compound  space group  case  experiment  method  remark  result
FePt2Ni  P4/mmm  +0.5% uniaxial strain parallel to [100]  -  DFT (PBEsol)  doubtful  average v_F 3.101 10⁵ m/s
LiHfCoGe  F-43m  -  -  DD-r2SCANH  -  computed band gap E_g 1.67 eV
chromium disulfide  -  nanosheet  -  DFT (PBEsol)  not the ground state  minimum optical phonon frequency ω_min at the Γ point (imaginary modes negative) 182.0 cm-1
C4H5BrN2O  P-1  at 3 gigapascals  -  TASK  -  harmonic mean of the directional hole effective masses 2.396 m₀
Pb4S3Te  C2/m  -  -  BLYP  doubtful: it includes the strain energy of another functional's geometry  heat of formation -0.56 eV atom⁻¹
octachloronaphthalene  P21/c  -  -  HSE03+SOC  -  computed band gap E_g 2.85 eV
Ba2RuFeO6  Fm-3m  uniaxial strain ∥ [111]: +1.5%, transverse dimensions constant  -  DFT (r2SCAN)  -  largest atomic spin magnetic moment 4.037 μ_B; energy difference ΔE with respect to the unstrained lattice 2.334 meV atom⁻¹; axial stress under uniaxial loading (tensile positive) 4.311 GPa
BAl6P2As5  Imm2  -  -  hybrid DFT (HSE06)  -  computed band gap E_g 1.45 eV
ZrMo3Se6Te2  P3m1  -  -  MACE-MPA-0 (machine-learned potential)  doubtful: it includes the strain energy of another functional's geometry  heat of formation -0.54 eV atom⁻¹
SrY2H8  P4/mmm  -  -  vdW-DF-C09  -  heat of formation -0.52 eV atom⁻¹
LuCo2As2  I4/mmm  -  -  SevenNet-l3i5 (machine-learned potential)  -  bulk modulus B_0 133 GPa
Fe3Ni  P4/mmm  -  -  PBEsol+DMFT  -  computed band gap E_g 0.00 eV
Au2Al  P63/mmc  -  -  DFT (r2SCAN)  -  V/N 16.6 Å^3/atom
rhodium metal  R-3m  at 6 gigapascals  Rh (Fm-3m) at ambient pressure: volume = 13.75 Å³/atom (diffraction)  GFN1-xTB (tight binding)  -  V/N 13.9 Å^3/atom
NaFeAlH6  P312  -  -  DFT (PBEsol)  -  computed lowest direct bandgap 1.304 eV
Ni3Cu3Ga2  Pmmm  -  -  hybrid DFT (HSE06)  doubtful  density of states within about 0.2 eV of the Fermi energy 0.200 states/eV per atom
Pb3Zn2STe4  R3m  at 3 gigapascals  -  AM05  -  computed band gap E_g 0.00 eV
RbSc5Te8  C2/m  +2% uniaxial strain parallel to [100]  RbSc5Te8 (C2/m): a = 21.306, b = 4.139, c = 10.22 Å (on the paper's own axes)  DFT (r2SCAN)  -  lattice parameter a 21.96 Å; unit-cell edge length b 4.173 Å; cell length c 10.29 Å; mass per unit volume 4.850 g/cc; ⟨d_NN⟩ 2.969 Å; smallest first-neighbour distance of rubidium 3.882 Å
VGa2O4  Imma  -  -  DFT (r2SCAN)  -  V/N 10.6 Å^3/atom
FeNb2S6  Cm  ordered Cm structure with 56% unlike-atom pairs  -  r2SCAN+rVV10  -  density of states within about 0.4 eV of the Fermi energy 0.209 states/eV per atom; spin polarization near E_F -20.25 %; largest atomic spin magnetic moment 1.259 μ_B; energy per atom referenced to the Cm-ordered phase with 67% unlike pairs 25.76 meV atom⁻¹
In6AlSb7  R3m  -1% uniaxial strain parallel to [0001]  -  PBEsol+D3  doubtful: the gap is so narrow that the bands may be crossed or inverted  computed band gap E_g 0.04 eV
BaHfSb2O8  P-3m1  -  -  AM05  -  harmonic mean of the directional hole effective masses 2.391 m₀
Sr2NiSi3  P-62m  -  -  DFT (r2SCAN)  -  heat of formation -0.53 eV atom⁻¹
open-framework silicon (Si24)  -  +0.8% uniaxial strain parallel to [001]  unstrained Si (Fd-3m): volume = 20.02 Å³/atom (298 K, diffraction)  MS0  -  V/N 21.8 Å^3/atom